With DFT (LDA), we obtain for NbMo3 (Cmmm) a density of states within about 0.2 eV of the Fermi level of 0.497 states/eV per atom and a mean Fermi velocity of 7.129 10⁵ m/s.

Calculations on platinum monosilicide (PtSi) (P4/nmm, #129) with DFT (r2SCAN) yield a density of states within about 0.2 eV of the Fermi level of 0.123 states/eV per atom, a shear modulus (Hill average) of 87.14 GPa, a Young's modulus (Hill average) of 227.7 GPa, a Poisson's ratio (Hill average) of 0.306, a longitudinal speed of sound in a polycrystal of 4.947 km/s and a transverse speed of sound in a polycrystal of 2.614 km/s.

With optB88-vdW, we obtain for TaAs (P-6m2) (+3% biaxial strain in the (0001) plane, other dimensions held) a density of states within about 0.2 eV of the Fermi level of 0.177 states/eV per atom, a mean Fermi velocity of 3.527 10⁵ m/s, an energy relative to the unstrained cell of 31.37 meV/atom and a mean in-plane stress, positive in tension of 8.756 GPa.

Calculations on ordered Sn0.25Ge0.625Si0.125 (P3m1, #156) (under +3.6% shear between [0001] and [11-20]) with DFT-PBEsol yield a density of states within about 0.2 eV of the Fermi level of 0.122 states/eV per atom, an energy relative to the unstrained cell of 3.066 meV/atom and a shear stress of 1.089 GPa.

With DFT-PBE, we obtain for Si5C3Ge2 (I-4m2, #119) a density of states within about 0.2 eV of the Fermi level of 0.198 states/eV per atom.

With DFT-PBE, we obtain for TaNbC (P3m1) a density of states within about 0.2 eV of the Fermi level of 0.291 states/eV per atom and a mean Fermi velocity of 3.510 10⁵ m/s.

Calculations on NbMo3N4 (P2/m, #10) with SCAN yield a density of states within about 0.2 eV of the Fermi level of 0.467 states/eV per atom.

Calculations on MgSnGe2As4 (Cm, #8) with DFT-PBE (remark: doubtful) yield a density of states within about 0.2 eV of the Fermi level of 0.099 states/eV per atom.

With DFT-PBEsol, we obtain for BaMn2Sb2 (I4/mmm) (+2.4% uniaxial strain along [110]) (remark: not the ground state) a density of states within about 0.2 eV of the Fermi level of 0.875 states/eV per atom, a spin polarisation near the Fermi level of -44.03 %, a largest spin moment on one atom of 3.402 μB, an energy relative to the unstrained cell of 2.143 meV/atom and a uniaxial stress, positive in tension of 1.167 GPa. In the lab, BaMn2Sb2 (I4/mmm) shows an ordered moment of 3.83 μB (for Mn, at 6 K, by neutron diffraction, on a single crystal).

With DFT-PBE, we obtain for L12 Pd3Fe (Pm-3m) a density of states within about 0.2 eV of the Fermi level of 0.915 states/eV per atom, a mean Fermi velocity of 2.941 10⁵ m/s, a spin polarisation near the Fermi level of -50.33 %, a shear modulus (Hill average) of 66.58 GPa, a Young's modulus (Hill average) of 176.5 GPa and an elastic constant C11 of 224.0 GPa. As measured, Pd3Fe (Pm-3m) has a C11 of 206 GPa (L12 ordered (Cu3Au type), 80 K).

Calculations on HfN (P63/mmc) with revPBE yield a density of states within about 0.2 eV of the Fermi level of 0.251 states/eV per atom.

Calculations on W2CSi (R-3m, #166) (at a pressure of 3 GPa) with DFT-PBEsol yield a density of states within about 0.2 eV of the Fermi level of 0.610 states/eV per atom and a mean Fermi velocity of 5.196 10⁵ m/s.

Calculations on Ni2Cu3Al3 (C2/m) (+3% biaxial strain in the (010) plane) with DFT-PBEsol yield a density of states within about 0.2 eV of the Fermi level of 0.344 states/eV per atom, an energy relative to the unstrained cell of 10.17 meV/atom and a mean in-plane stress, positive in tension of 4.056 GPa.

Calculations on MoVP2 (Imm2, #44) with DFT-PBEsol yield a density of states within about 0.2 eV of the Fermi level of 0.519 states/eV per atom and a mean Fermi velocity of 3.745 10⁵ m/s.

Calculations on PbSi3C3Sn (Pmm2, #25) with LAK yield a density of states within about 0.2 eV of the Fermi level of 0.147 states/eV per atom.

With DFT-PBE, we obtain for CoNiAl (Cm) (+2% biaxial strain in the (001) plane) a density of states within about 0.2 eV of the Fermi level of 0.897 states/eV per atom, a spin polarisation near the Fermi level of -35.89 %, a largest spin moment on one atom of 0.720 μB, an energy relative to the unstrained cell of 6.827 meV/atom and a mean in-plane stress, positive in tension of 4.928 GPa.

Calculations on ZrSeTe (R3m, #160) (cell parameters taken from MoSeTe) with DFT (r2SCAN) yield a density of states within about 0.2 eV of the Fermi level of 0.820 states/eV per atom and a mean Fermi velocity of 3.382 10⁵ m/s.

Calculations on PtPdNi2Si4 (Pm, #6) (-2% (100) biaxial strain) with DFT-PBE yield a density of states within about 0.2 eV of the Fermi level of 0.272 states/eV per atom and a mean in-plane stress, positive in tension of -5.169 GPa.

With DFT-PBE, we obtain for IrCo2Ni (Pmmm, #47) (under +2.4% shear between [010] and [001]) (remark: not the ground state) a density of states within about 0.2 eV of the Fermi level of 1.560 states/eV per atom, a mean Fermi velocity of 2.356 10⁵ m/s, a spin polarisation near the Fermi level of -27.47 %, a largest spin moment on one atom of 1.550 μB, an energy relative to the unstrained cell of 3.219 meV/atom and a shear stress of 3.594 GPa.

Calculations on Pd2Au3Bi2Si3 (P2/m, #10) with DFT-PBE yield a density of states within about 0.2 eV of the Fermi level of 0.320 states/eV per atom.

With r2SCAN+rVV10, we obtain for Pd3Bi2AlCl2 (I-4m2, #119) a density of states within about 0.2 eV of the Fermi level of 0.293 states/eV per atom.

Calculations on a 2D sheet of MoReS4 with DFT (LDA) yield a density of states within about 0.2 eV of the Fermi level of 0.498 states/eV per atom.

With RPBE, we obtain for nickel monosilicide (NiSi) (P63/mmc, #194) (NiAs-type starting geometry) a density of states within about 0.2 eV of the Fermi level of 0.464 states/eV per atom, a mean Fermi velocity of 6.725 10⁵ m/s and an energy relative to the P213 structure of 41.20 meV/atom.

Calculations on ReSb4 (P-1, #2) (+1% (100) biaxial strain, out-of-plane dimension fixed) with DFT-PBEsol yield a density of states within about 0.2 eV of the Fermi level of 0.387 states/eV per atom, an energy relative to the unstrained cell of 3.127 meV/atom and a mean in-plane stress, positive in tension of 1.811 GPa.

Calculations on CuSbF4 (Cmmm, #65) with DFT-PBE (remark: doubtful) yield a density of states within about 0.2 eV of the Fermi level of 0.341 states/eV per atom.

With DFT-PBE, we obtain for NbSn2O6 (P-3m1, #164) (cell parameters taken from NbTi2O6) a density of states within about 0.2 eV of the Fermi level of 0.404 states/eV per atom.

With DFT (LDA), we obtain for HfZrTiN3 (P3m1, #156) a density of states within about 0.2 eV of the Fermi level of 0.327 states/eV per atom.

Calculations on body-centered cubic elemental rubidium with WC yield a density of states within about 0.2 eV of the Fermi level of 0.911 states/eV per atom and a mean Fermi velocity of 7.415 10⁵ m/s.

Calculations on K2ZrWS6 (P4/mmm) with DFT-PBEsol yield a density of states within about 0.2 eV of the Fermi level of 0.378 states/eV per atom.

Calculations on PdNiV (P4/nmm) with DFT-PBE yield a density of states within about 0.2 eV of the Fermi level of 0.994 states/eV per atom, a spin polarisation near the Fermi level of 29.52 % and a largest spin moment on one atom of 0.742 μB.

Calculations on ditungsten nitride (W2N) (P-3m1, #164) (cell parameters taken from Ta2N) with r2SCAN+rVV10 yield a density of states within about 0.2 eV of the Fermi level of 0.762 states/eV per atom and a mean Fermi velocity of 5.814 10⁵ m/s.

With DFT (r2SCAN), we obtain for Mo2Ru2CP3 (P3m1, #156) (+2.25% (0001) biaxial strain) a density of states within about 0.2 eV of the Fermi level of 0.573 states/eV per atom, an energy relative to the unstrained cell of 14.41 meV/atom and a mean in-plane stress, positive in tension of 7.675 GPa.